- scandium monoantimonide (space group P63/mmc): r²SCAN average volume per atom 26.1 A^3/atom [measured: ScSb (Fm-3m): volume 25.05 Å³/atom (diffraction)]
- TaSiGe (space group P3112): mBEEF average volume per atom 14.8 A^3/atom
- intermetallic ZrCo5 (space group F-43m), -3.6% uniaxial deformation along [111], cell otherwise fixed: HSE06 calculated E_g 0.00 eV
- HfZr3Mo2Si4 (hafnium zirconium molybdenum silicide) (space group Amm2): r2SCAN+SOC D(E) averaged from about 0.4 eV below to about 0.4 eV above E_F 0.354 states/eV per atom
- intermetallic Cr3Cu7 (space group C2/m): GGA-PBEsol (remark: not the ground state) average volume per atom 11.8 A^3/atom
- intermetallic Ru2CuAl6 (space group C2/m): GGA-PBEsol average volume per atom 13.9 A^3/atom
- C12H8AuN5O3 (space group C2): HSE06+D3 average volume per atom 11.7 A^3/atom
- intermetallic TiRu3 (space group Pm-3m): GW (G₀W₀@PBEsol) calculated E_g 0.00 eV
- trirutile Ta2VO6, under biaxial strain of +3% in the (001) plane, other dimensions fixed: r²SCAN (remark: not the ground state) calculated E_g 0.43 eV
- strontium metatantalate (space group P4/mmm), (001)-plane biaxial strain: +2%: MN12-L onset of the high-absorption region (α ≥ 10/μm) 4.068 eV, reflectance at 589 nm 14.07 %, real refractive index (589 nm) 2.201, extinction coefficient k at 589 nm 0.000, real refractive index (193 nm) 2.251, extinction coefficient k at 193 nm 1.484
- intermetallic LiCu8 (space group I4/mmm): r2SCAN+SOC formation energy from the elements 0.00 eV per atom
- intermetallic ZrTiIr (space group Imma), (001)-plane biaxial strain: +0.5%: GGA-PBEsol D(E) averaged from about 0.2 eV below to about 0.2 eV above E_F 0.800 states/eV per atom, energy relative to the unstrained structure 0.622 meV per atom, average of the two in-plane principal stresses (tension taken as positive) 1.282 GPa
- PdGeS2Se (space group C2/m), (010)-plane biaxial strain: +1.5%: rev-vdW-DF2 electron band mass 0.38 m0
- VSn4Te10 (vanadium tin telluride) (space group P-3m1), -3% strain applied along the [11-20] axis: HISS net magnetization 0.14 μ_B/atom
- GaAl6P6Sb (space group R3m): PET-OMAD-S (machine-learned potential) polycrystalline shear modulus in the Voigt-Reuss-Hill approximation 37.46 GPa, polycrystalline Young's modulus (Hill) 96.59 GPa, C11 130.9 GPa, C12 53.69 GPa, C13 42.07 GPa, C33 150.3 GPa
- intermetallic MnCo7 (space group Im-3m): r²SCAN net magnetization 2.11 μ_B/atom
- In2S3 (space group R-3c), +1% uniaxial strain along [11-20]: HSE06 calculated E_g 1.45 eV [measured: unstrained In2S3 (β, I41/amd): band gap 2.0 eV]
- Ag3CuAl4Te8 (silver copper aluminum telluride) (space group P-4): HSE06 calculated E_g 2.08 eV
- Ba2Mg5Si3 (space group P4mm): PET-MAD-S 1.6 (machine-learned potential) average volume per atom 25.5 A^3/atom
- RbV2S2O (space group P4/mmm), lattice fixed to that of CsV2S2O: HSE06 D(E) averaged from about 0.4 eV below to about 0.4 eV above E_F 0.150 states/eV per atom, largest atomic spin magnetic moment 1.857 Bohr magnetons
- V12Cr2SiGe (space group Fm-3): r²SCAN calculated E_g 0.00 eV
- BaSrLaFeO6 (space group F-43m): GGA-PBEsol (remark: not the ground state) net magnetization 0.30 μ_B/atom
- C3Ge12Si (space group R3m): PET-MAD-S 1.6 (machine-learned potential) lowest q = 0 optical phonon frequency ν_opt (minus sign if imaginary) 34.80 cm⁻¹
- bismuth monotelluride (space group Fm-3m), (001)-plane biaxial strain: +1.5%: GGA-PBEsol average volume per atom 33.4 A^3/atom [measured: unstrained BiTe (Fm-3m): volume 33.85 Å³/atom (diffraction)]
- AlVCl4I2 (space group C2/m): HSE06 (remark: doubtful) electron band mass 5.40 m0
- AlGaBr6 (space group Fm-3m): r²SCAN formation energy from the elements -0.83 eV per atom
- Cr3Fe3Ge2 (chromium iron germanide) (space group R32): PET-OMat-S (machine-learned potential) C44 92.79 GPa, Poisson's ratio ν_H in the Hill approximation 0.293, polycrystalline P-wave velocity 5.796 km/s, speed of sound (shear waves, polycrystal) 3.135 km/s, Debye temperature Θ_D from the average sound velocity 456.8 K
- C5H8N4O4 (space group Cc), at 4 GPa: LDA electron band mass 3.42 m0
- CuAu-ordered copper indium disulfide (space group P-4m2), under biaxial strain of +1.6% in the (001) plane, other dimensions fixed: GW (G₀W₀@HSE06) calculated E_g 0.90 eV [measured: unstrained CuInS2 (I-42d): band gap 1.5 eV (optical absorption and thermoreflectance)]
- plutonium(III) oxysulfide (space group P-3m1): optB88-vdW+U largest atomic spin magnetic moment 5.065 Bohr magnetons
- Sr2Mg2SiGe (space group Pmc21): HSE06 calculated E_g 0.38 eV
- Pd3Zn2In (space group P4/mmm): LDA D(E) averaged from about 0.2 eV below to about 0.2 eV above E_F 0.388 states/eV per atom